First-principles data

At the HSE level, Ruddlesden-Popper Ba2ZrO4 (biaxial ε_∥ = -4.5%, (001) plane) shows a calculated smallest direct gap of 4.888 eV, an energy relative to the unstrained cell of 59.18 meV/atom and a mean in-plane stress, positive in tension of -13.82 GPa.

According to B1WC, FrRb2Ag3As2 [R-3m] has a calculated smallest direct gap of 2.030 eV.

At the HSE level, BaMg2P2O8 [No. 148] shows a calculated smallest direct gap of 7.478 eV.

According to HSE, Lu2S2Te [No. 164] (using the La2S2Te cell parameters) has a calculated smallest direct gap of 2.920 eV.

At the GW (G0W0@r2SCAN) level, Ga2AlN3 [I-4m2] (at 7.5 GPa) shows a calculated smallest direct gap of 4.340 eV. In experiments on Ga2AlN3 (alloy, P63mc), the band gap is 4.09 eV (film, photoluminescence peak).

At the DSH level, KTlS3 [No. 36] (shear strain of +2.25% between the [001] and [010] directions) shows a calculated smallest direct gap of 2.359 eV.

According to GLLB-SC, Cd3In2GaP3Se3 [No. 8] (external pressure of 1 GPa) has a calculated smallest direct gap of 1.431 eV.

According to HSE, ordered CaS0.5Te0.5 [No. 160] has a calculated smallest direct gap of 2.993 eV.

At the GGA-PBEsol level, Sr3Al2As4 [No. 15] (biaxial ε_∥ = +0.75%, (100) plane) shows a calculated smallest direct gap of 1.116 eV.

According to r²SCAN, AgAlSe2 [P42/m] has a calculated smallest direct gap of 3.118 eV. As measured, AgAlSe2 (I-42d) has a band gap of 2.55 eV.

According to GGA-PBEsol, MgCaO2 [No. 160] (external pressure of 4 GPa) has a calculated smallest direct gap of 3.484 eV.

According to TASK, Cu2HgTiSSe3 [No. 8] has a calculated smallest direct gap of 0.506 eV.

At the revTPSS level, B3As2Sb [No. 44] shows a calculated smallest direct gap of 1.264 eV.

According to HSE, Ba2SrCaO4 [No. 10] (shear strain of +1.8% between the [100] and [010] directions) has a calculated smallest direct gap of 3.609 eV.

At the HSE level, ordered Mg0.25Hg0.75Te [No. 160] shows a calculated smallest direct gap of 0.387 eV.

According to GW (G0W0@r2SCAN), KPH2 [No. 44] has a calculated smallest direct gap of 4.288 eV.

According to evGW0@r2SCAN, NaLaRuH6 [No. 216] has a calculated smallest direct gap of 4.059 eV.

According to HSE, Rb2AgIrCl6 [No. 164] has a calculated smallest direct gap of 3.589 eV.

According to evGW@r2SCAN, RbCsSc2Te4 [No. 187] has a calculated smallest direct gap of 3.280 eV.

At the GW (G0W0@r2SCAN) level, LaScO3 [P21/m] shows a calculated smallest direct gap of 5.415 eV. When LaScO3 (Pnma) is measured, the band gap is 6.0 eV (onset of optical conductivity).

At the r2SCANh level, fergusonite lanthanum niobate [No. 15] (biaxial ε_∥ = -1%, (010) plane) shows a calculated smallest direct gap of 5.273 eV. In experiments on unstrained LaNbO4 (monoclinic fergusonite, C2/c), the band gap is 4.35 eV (powder, UV-vis diffuse reflectance).

According to SCAN+rVV10, TiGeO4 [No. 65] (external pressure of 15 GPa) has a calculated smallest direct gap of 1.801 eV.

According to r²SCAN, HfTi2Pt4Bi4 [No. 121] has a calculated smallest direct gap of 0.941 eV.

At the LAK level, silicon tetrafluoride (SiF4) [No. 217] (external pressure of 6 GPa) shows a calculated smallest direct gap of 9.656 eV.